## VPtS4 (C2/m)
r²SCAN+D3(BJ) results
calculated E_g: 0.00 eV

## Y5PdIn4 (P4/mmm), (110) surface, 9.9 Å film
GGA-PBEsol results
calculated E_g: 0.00 eV

## TiTaW (P3m1), (11-20) surface, 11.3 Å film
HSE results
calculated E_g: 0.00 eV

## Ag3Cu7 (110) surface (Pmmm, orthorhombic), 4.0 Å thin film
HSE results
calculated E_g: 0.00 eV

## InAl2Sb3 (010) surface (Cc, monoclinic), 6.7 Å thin film
GGA-PBEsol results
remark: doubtful: the gap is so narrow that the bands may be crossed or inverted
calculated E_g: 0.09 eV

## SrCa2Zn2Si2 (11-20) surface (R-3m, rhombohedral), 10.4 Å thin film
HSE results
calculated E_g: 0.00 eV

## TiPdSi (010) surface (Pnma, orthorhombic), 3.7 Å thin film
HSE results
calculated E_g: 0.00 eV

## Ag2Cu7Al3 (010) surface (Imm2, orthorhombic), 5.5 Å thin film
HSE results
calculated E_g: 0.00 eV

## TaAu4 (I4/mmm, tetragonal)
LDA results
calculated E_g: 0.00 eV

## Ba2Cu2O3 (P-1, triclinic)
HSE results
calculated E_g: 3.51 eV

## Co4ZnGa3 (110) surface (P4/mmm, tetragonal), 6.0 Å thin film
HSE results
calculated E_g: 0.00 eV

## La2Ni3MnSi4 (P-4m2, tetragonal)
HSE results
calculated E_g: 0.00 eV

## Ti4Fe2As3 (Amm2, orthorhombic)
PBEsol+DMFT results
calculated E_g: 0.00 eV

## Sr2AlGeP (P21/m), (010) surface, 4.2 Å film
HSE results
calculated E_g: 0.76 eV

## PbHgZnS3 (C2, monoclinic)
HSE06@PBE results
calculated E_g: 1.20 eV

## NbCoNiAl (110) surface (F-43m, cubic), 6.3 Å thin film
GGA-PBEsol results
calculated E_g: 0.00 eV

## Cs2PdI2Cl4 (I4/mmm, tetragonal)
HSE results
calculated E_g: 2.06 eV

## FeRhPd (P4/nmm), (110) surface, 7.6 Å film
GGA-PBEsol results
calculated E_g: 0.00 eV

## Sn2Te5 (C2/m), (100) surface, 5.8 Å film
HSE results
calculated E_g: 1.57 eV

## LaAg2Al2 (100) surface (P4/nmm, tetragonal), 8.8 Å thin film
HSE results
calculated E_g: 0.00 eV

## La3Y5Bi4As2Te2 (Cm)
HSEsol results
calculated E_g: 0.00 eV

## rhombohedral LaGaO3
HISS results
calculated E_g: 6.55 eV
expt.: LaGaO3 (Pnma): band gap = 4.4 eV

## Nb2O5 (P-1, triclinic)
HSE results
calculated E_g: 3.81 eV
expt.: Nb2O5 (phase not stated): band gap = 3.41 eV

## Sn3CdTe4 (Cmmm, orthorhombic)
HSE results
calculated E_g: 0.00 eV
expt.: Sn3CdTe4 (rock salt, Fm-3m): optical gap = 0.8 eV (film, direct, optical transmittance)

## IrSbP (P21/c), (010) surface, 12.3 Å film
sX-LDA results
calculated E_g: 0.21 eV

## Rh6CoNiAl8 (I4/mmm, tetragonal)
GGA-PBEsol results
calculated E_g: 0.00 eV

## Al2BAs3 (Imm2)
GGA-PBEsol results
calculated E_g: 0.61 eV

## wolframite-type MgMoO4 (110) surface, 3.6 Å thin film
GGA-PBEsol results
calculated E_g: 3.60 eV
expt.: bulk MgMoO4 (C2/m): band gap = 4.97 eV (single crystal, optical absorption edge)

## Ni6Mn5Fe (C2/m)
HSE results
calculated E_g: 0.00 eV

## ordered WGe0.5Si1.5 (001) surface (P2_1/m, monoclinic), 7.9 Å thin film
r²SCAN+SOC results
calculated E_g: 0.00 eV

## V4O2HF7 (P1, triclinic)
HSE results
calculated E_g: 2.70 eV

## Au2GeBi2 (001) surface (P-1, triclinic), 9.0 Å thin film
HSE results
calculated E_g: 0.00 eV